Simulation summary

Crystal & Space group & System & Method & Remark & Result & experiment \\
\hline
ZrSnO4 & P-3m1 & +0.75% biaxial strain in the (0001) plane & PBE+D3(BJ) & - & volume 14 Å³/atom & - \\
Ga3Al3As5Sb & P3m1 & under biaxial strain of -1% in the (0001) plane & GFN1-xTB (tight binding) & - & lowest optical phonon at the zone centre (negative if imaginary) 22.44 cm⁻¹ & - \\
TiSiC2 & P63mc & - & PBE & - & theoretical band gap 1.0 eV & - \\
GeSi7C8 & P3m1 & +1.5% uniaxial strain along [0001] & PBE & - & theoretical band gap 1.9 eV & - \\
PtCuSn2 & P-3m1 & - & PET-OMAD-S (machine-learned potential) & without LO-TO splitting & highest zone-center phonon 229 cm-1 & - \\
w-BAs & - & - & GFN1-xTB (tight binding) & - & volume 13 Å³/atom & BAs (F-43m): volume = 13.63 Å³/atom (diffraction) \\
anatase HfO2 & - & - & PBEsol & - & theoretical band gap 4.3 eV & HfO2 (phase not stated): band gap = 5.65 eV (indirect) \\
TiSnSSe3 & - & two-dimensional crystal, uniaxial ε = +2% along the shortest lattice translation & r2SCAN & - & work function 6.1 eV & - \\